Calculated properties

[GFN1-xTB (tight binding)] ordered Sn0.25Si0.75 (#8): cell volume per atom = 24 A^3/atom
[PBE+D3(BJ)] NbW3S8 (#8): cell volume per atom = 17 A^3/atom
[SevenNet-l3i5 (machine-learned potential)] Ir3RuRh6Ni2Al12 (Fmm2): cell volume per atom = 13 A^3/atom
[SevenNet-0 (machine-learned potential)] CdZnSn2O6 (#146): cell volume per atom = 13 A^3/atom
[optB88-vdW] Ca2ZnN2 (#139): cell volume per atom = 16 A^3/atom; vs observed: volume 16.26 Å³/atom (diffraction)
[PBEsol] In2Ga2AlAs5 (#8): cell volume per atom = 25 A^3/atom
[SevenNet-0 (machine-learned potential)] CdSnO3 (#12): cell volume per atom = 14 A^3/atom
[PET-OMat-S (machine-learned potential)] Co2IrPtNi4Si8 (Pm): cell volume per atom = 13 A^3/atom
[SevenNet-l3i5+D3(BJ) (machine-learned potential)] ordered WS0.5Se1.5 (#10): cell volume per atom = 19 A^3/atom
[PET-OMat-S (machine-learned potential)] ordered W0.5Mo0.5Si2 (#67): cell volume per atom = 14 A^3/atom
[PBEsol] HgCd2ZnO4 (#156): cell volume per atom = 15 A^3/atom
[PBEsol] SnSi3CGe3 (#38): cell volume per atom = 20 A^3/atom